Compound  Symmetry  Method  V/N [Å³ per atom]  experiment
CoRh2Ir2  I4/mmm  DFT-r2SCAN  13.4  -
CsLi2NbSe4  P-42m  DFT-HSE06  39.3  -
LiDyS2  R-3m  DFT-PBEsol  19.6  -
LaCu3Fe4O12  Im-3  DFT-r2SCAN  9.9  volume = 10.21 Å³/atom (100 K, diffraction)